Computed values

RhPtGe [F4̄3m, cubic] | MS-PBEl | DOS within ~0.2 eV of E_F: 0.340 states/eV per atom | mean Fermi velocity ⟨v_F⟩: 8.694 10⁵ m/s
VMo [Fd3̄m, cubic] | LDA | DOS within ~0.2 eV of E_F: 0.807 states/eV per atom | mean Fermi velocity ⟨v_F⟩: 5.558 10⁵ m/s
Y₃Pd₂ [P4/mbm, tetragonal] | MS-PBEl | DOS within ~0.2 eV of E_F: 0.797 states/eV per atom
MnCu₂Al Heusler alloy [Fm3̄m, cubic] | LDA | DOS within ~0.2 eV of E_F: 0.320 states/eV per atom | mean Fermi velocity ⟨v_F⟩: 7.780 10⁵ m/s | spin polarization near the Fermi level: 0.27 % | highest spin moment of any atom: 3.651 μB [expt.: ordered moment 3.7 μB (for Mn, 77 K, neutron diffraction)]
CoPt₂Ni [R3̄m, rhombohedral], (112̄0) slab, 12.0 Å film | PBEsol | DOS within ~0.2 eV of E_F: 1.221 states/eV per atom | spin polarization near the Fermi level: -60.90 % | highest spin moment of any atom: 2.093 μB
Ta₄AlGe [I422, tetragonal] | r2SCAN+D3(BJ) | DOS within ~0.2 eV of E_F: 0.545 states/eV per atom
Cr₂Mn, thin film exposing the (0001) face, about 12 Å thick ({111} on the underlying cubic axes), with W for the outermost Cr | LDA | DOS within ~0.2 eV of E_F: 1.374 states/eV per atom | spin polarization near the Fermi level: 10.93 % | highest spin moment of any atom: 0.503 μB
Ti₂Cu₃Al [Cmmm, orthorhombic], (100) slab, 4.1 Å film | BEEF-vdW | DOS within ~0.2 eV of E_F: 1.034 states/eV per atom | spin polarization near the Fermi level: 7.31 % | highest spin moment of any atom: 0.833 μB
CoNi₄Cu₃ [P3m1, trigonal], (112̄0) slab, 3.7 Å film | HSE06 | DOS within ~0.2 eV of E_F: 0.186 states/eV per atom | spin polarization near the Fermi level: -11.83 % | highest spin moment of any atom: 2.244 μB
MgIr₈ [I4/mmm, tetragonal], (100) slab, 8.2 Å film | r2SCAN+D3(BJ) | DOS within ~0.2 eV of E_F: 1.169 states/eV per atom
Ti₃V₂C₅ [C2/m, monoclinic], (010) slab, 4.2 Å film | HSE06 | DOS within ~0.2 eV of E_F: 0.312 states/eV per atom
TaIr₂Ga, thin film exposing the (100) face, about 8 Å thick ({110} on the underlying tetragonal axes) | LDA (remark: doubtful) | DOS within ~0.2 eV of E_F: 0.651 states/eV per atom
SmRu2Ge2 [I4/mmm], (100) surface, 4.2 Å film | PBEsol (remark: doubtful) | DOS within ~0.2 eV of E_F: 2.453 states/eV per atom | spin polarization near the Fermi level: 63.22 % | highest spin moment of any atom: 5.406 μB
FeCoPI [Pmm2] | PBEsol | DOS within ~0.2 eV of E_F: 0.601 states/eV per atom | mean Fermi velocity ⟨v_F⟩: 2.782 10⁵ m/s
TiTaIn₂ [P4/mmm, tetragonal], (110) slab, 4.1 Å film | r2SCAN | DOS within ~0.2 eV of E_F: 1.028 states/eV per atom
Gd2Au2Sn [P4/mbm] | PBEsol+SOC | DOS within ~0.2 eV of E_F: 0.678 states/eV per atom | highest spin moment of any atom: 6.738 μB | largest single-atom μ_orb (magnitude): 0.074 μB
Sr2LaTe3 [P-3m1] | r2SCAN+SOC | DOS within ~0.2 eV of E_F: 0.355 states/eV per atom
Y₅AuCu₄ [P4/mmm, tetragonal] | HSEsol | DOS within ~0.2 eV of E_F: 0.483 states/eV per atom
LaVNiP₂ [I4̄m2, tetragonal], (100) slab, 5.7 Å film | r2SCAN+rVV10 | DOS within ~0.2 eV of E_F: 0.503 states/eV per atom | spin polarization near the Fermi level: 25.07 % | highest spin moment of any atom: 1.974 μB
Pt₂Zn₄AlSi [P6̄m2, hexagonal], (112̄0) slab, 10.4 Å film | EV93 | DOS within ~0.2 eV of E_F: 0.261 states/eV per atom
PdAg₃ [Pmmn, orthorhombic], (100) slab, 11.6 Å film | HSE06 | DOS within ~0.2 eV of E_F: 0.208 states/eV per atom
Ru5GeSi4 [P4/mmm], (110) surface, 8.3 Å film | AM05 | DOS within ~0.2 eV of E_F: 0.433 states/eV per atom
fluorite PaO₂, (110) slab, 9.5 Å film | HSE06 | DOS within ~0.2 eV of E_F: 0.420 states/eV per atom
FeCo₅Pd₂ [P3m1, trigonal], (112̄0) slab, 6.4 Å film | PBEsol | DOS within ~0.2 eV of E_F: 0.972 states/eV per atom | spin polarization near the Fermi level: -66.67 % | highest spin moment of any atom: 3.019 μB
Ni₂AgIn₂, thin film exposing the (0001) face, about 10 Å thick (on the ordered crystal's own axes), with Pd for the outermost In | optPBE-vdW | DOS within ~0.2 eV of E_F: 0.599 states/eV per atom
Sr₂Ag [Pnma, orthorhombic], (100) slab, 8.8 Å film | HSE06 | DOS within ~0.2 eV of E_F: 0.681 states/eV per atom
Cr₄Ru [I4/m, tetragonal] | HSE06 | DOS within ~0.2 eV of E_F: 0.791 states/eV per atom
Zn₂Al₃ [P3̄m1, trigonal] | rMS-RPBEl | DOS within ~0.2 eV of E_F: 0.355 states/eV per atom
Sc₂RuCo [Fm3̄m, cubic], (110) slab, 6.6 Å film | HSE06 | DOS within ~0.2 eV of E_F: 0.678 states/eV per atom
ZrMnPt2 [I-4m2], (100) surface, 3.9 Å film | r2SCAN | DOS within ~0.2 eV of E_F: 0.515 states/eV per atom | spin polarization near the Fermi level: -12.52 % | highest spin moment of any atom: 4.340 μB
Y₃PdIn₂Al₃ [P6̄2m, hexagonal], (101̄0) slab, 18.5 Å film | PBEsol | DOS within ~0.2 eV of E_F: 0.529 states/eV per atom
V5GaAl2 [I4/mmm], (100) surface, 5.5 Å film | LDA | DOS within ~0.2 eV of E_F: 0.952 states/eV per atom